Computed values

LDA predicts that Te substituting for I (site 1 of 4) in TlAlI4 (P21/c) (1 in 16) has a cell spin magnetic moment of 1 Bohr magnetons and a maximum local spin moment of 0.750 Bohr magnetons. GFN1-xTB (tight binding) gives neutral antisite Nb on the W sublattice (site 1 of 2) in NbWS4 (No. 160) (36-atom cell) an average DOS within approximately ±0.4 eV of the Fermi level of 0.653 states/eV per atom. HSE06 predicts that ordered Mg0.5Zn0.5S(010) (No. 62) (3.7 Å film) (remark: doubtful: the cells may differ in a second way, such as a distortion that only some of them made, so their differences needn't come from the stated change) has an EA of 2.82 eV. r2SCAN+SOC gives neutral antisite Hf on the Nb sublattice in TiHf2NbC4 (No. 160) (32-atom cell, from the pure elements) (remark: doubtful: it includes the strain energy of another functional's geometry) a formation energy of -0.78 eV. HSE06 predicts that Pb4SnSeTe4 (No. 166) has a calculated E_gap of 0.84 eV. PBEsol+DMFT predicts that the (101) surface of ZrMnGe2 (P4/nmm) (10.4 Å film) has a largest persistent d-electron local moment in the paramagnet of 3.600 Bohr magnetons and a maximum equal-time d-shell moment of 3.734 Bohr magnetons. r²SCAN predicts that CsCl-type LaAg has a volume per atom of 27.8 Å^3/atom. Experiment gives LaAg (Pm-3m) a volume of 26.58 Å³/atom (diffraction). r²SCAN predicts that LaAgW2O8 (No. 82) (remark: doubtful) has a harmonic average of the effective mass of holes over crystal directions of 6.329 m_e. LDA predicts that Ni2AuSn2 (No. 156) (remark: doubtful: it includes the strain energy of another functional's geometry) has a formation enthalpy of -0.18 eV per atom. r2SCAN+rVV10 predicts that Co5IrPd6 (No. 8) (close pair) has an average DOS within approximately ±0.4 eV of the Fermi level of 0.850 states/eV per atom, a spin polarization near E_F of -54.13 % and a maximum local spin moment of 2.209 Bohr magnetons. HISS gives Ca3RhSn3 (No. 12) an average DOS within approximately ±0.4 eV of the Fermi level of 0.329 states/eV per atom. r²SCAN gives RhCo3Ni2(11-20) (No. 156) (6.3 Å film) a work function φ of 4.44 eV. r2SCAN+rVV10 gives Co replacing Zn in ilmenite-type ZnGeO3 (1 in 8) a cell spin magnetic moment of 3 Bohr magnetons and a maximum local spin moment of 2.611 Bohr magnetons. r²SCAN predicts that MnRuCoSn (No. 216) has an average DOS within approximately ±0.2 eV of the Fermi level of 0.671 states/eV per atom, a mean Fermi speed of 2.410 10⁵ m/s, a spin polarization near E_F of 23.68 %, an arithmetic mean of the Voigt and Reuss shear moduli of 83.15 GPa, a polycrystalline Young's modulus (Hill) of 214.1 GPa and a c11 of 239.8 GPa. r2SCAN+rVV10 predicts that Cu2MoWO7 (No. 2) (remark: doubtful: it includes the strain energy of another functional's geometry) has a formation enthalpy of -1.72 eV per atom. SevenNet-l3i5 (machine-learned potential) gives a freestanding sheet of VCl3 (No. 162) (1 layer) (remark: doubtful: it includes the strain energy of another functional's geometry) a formation enthalpy of -1.28 eV per atom. HISS gives a neutral Ir monovacancy in TiIrO4 (No. 31) (48-atom cell) (remark: doubtful: the average over energy may be far from the value at the Fermi level itself, and can even change the other way) an average DOS within approximately ±0.4 eV of the Fermi level of 0.142 states/eV per atom. AM05 gives Ti5Al2C2N (No. 166) an average DOS within approximately ±0.4 eV of the Fermi level of 0.394 states/eV per atom. r²SCAN gives Sr3Nb2O8 (No. 166) a calculated E_gap of 4.94 eV. HSE06 predicts that Na2ZrTeO6(11-20) (No. 148) (5.5 Å film) (remark: doubtful: two programs disagree under PBEsol) has a shortest interatomic distance d_min of 1.826 Å. RS-DDH gives a neutral Fr monovacancy in FrNbOBr4 (No. 5) (35-atom cell) a calculated E_LUMO − E_HOMO of 1.996 eV, a cell spin magnetic moment of 1 Bohr magnetons and a maximum local spin moment of 0.460 Bohr magnetons. r²SCAN predicts that a freestanding sheet of Sb2CrS6 (No. 12) (1 layer) (remark: doubtful: it includes the strain energy of another functional's geometry) has a formation enthalpy of -0.42 eV per atom. PET-OMAD-S+D3(BJ) (machine-learned potential) predicts that ordered ReS0.5Te1.5 (No. 2) has a formation enthalpy of -0.23 eV per atom. HSE06+D3 predicts that Hf2TiS3Se3 (No. 146) has an optical transition energy (median) of 4.133 eV.